* Fe4Pt4Ni [I4/mmm]: LDA magnetic moment per atom 1.41 μB per atom
* Co2BC3 [Fmmm]: r²SCAN (remark: doubtful) magnetic moment per atom 0.40 μB per atom
* BaSrCrNbO6 [F-43m], ferromagnetic order: HSE magnetic moment per atom 0.30 μB per atom
* Nb2FeIr3 [Cmmm]: GGA-PBEsol magnetic moment per atom 0.03 μB per atom
* Ba2HfFeO6 [Fm-3m]: rMS-RPBEl magnetic moment per atom 0.20 μB per atom
* Y2MnZrS6 [R3], ↑↑↓ spin order: LDA+U magnetic moment per atom 0.17 μB per atom
* CoAu3In3Sn [Pmm2], spins alternating (100) planes: optPBE-vdW magnetic moment per atom 0.00 μB per atom
* Hf3FeCo2 [P-3m1]: TASK magnetic moment per atom 0.34 μB per atom
* Tl2CuMnCl6 [C2/m], spins parallel: LDA magnetic moment per atom 0.40 μB per atom
* Rh2CoGe [I4/mmm]: GGA-PBEsol magnetic moment per atom 0.53 μB per atom
* HfFe2Pd9 [P4/mmm]: HSE magnetic moment per atom 0.76 μB per atom
* L12 Fe3Pt: r2SCAN+SOC magnetic moment per atom 2.33 μB per atom; vs expt.: saturation moment per atom = 2.15 μB
* In2MnZnF6 [Fm-3m], uniaxial strain ∥ [110]: -2%: GGA-PBEsol magnetic moment per atom 0.50 μB per atom
* TiCrP8 [C2]: MS-PBEl magnetic moment per atom 0.12 μB per atom
* infinite-layer LaNiO2, P = 15 GPa: OFR2 magnetic moment per atom 0.17 μB per atom
* VCrO2 [R-3m], ↑↑↓ spin order: vdW-DF2 magnetic moment per atom 0.22 μB per atom
* Mn2AuSnS4 [I-42m]: vdW-DF-C09 magnetic moment per atom 0.00 μB per atom
* Fe2PtAu3Ir2 [Pmmm], -1.6% biaxial strain in the (010) plane: r²SCAN magnetic moment per atom 1.12 μB per atom
* ReFe2Si3 [Cmmm]: LDA magnetic moment per atom 0.49 μB per atom
* MgLa2CoO6 [R-3], uniaxial strain ∥ [0001]: +1.6%: r²SCAN magnetic moment per atom 0.10 μB per atom
* Cs2FeF6 [P-3m1], AFM, alternating (10-10) planes: LDA magnetic moment per atom 0.11 μB per atom
* Fe4CoPd2Ni [I4/mmm], +1.2% equibiaxial strain in (001): LDA magnetic moment per atom 1.67 μB per atom
* NiGaSi2O6 [R3], R3 ordering, 50% unlike pairs: GGA-PBEsol magnetic moment per atom 0.14 μB per atom
* VPtSe3Te [Pm]: r2SCAN+D3(BJ) magnetic moment per atom 0.17 μB per atom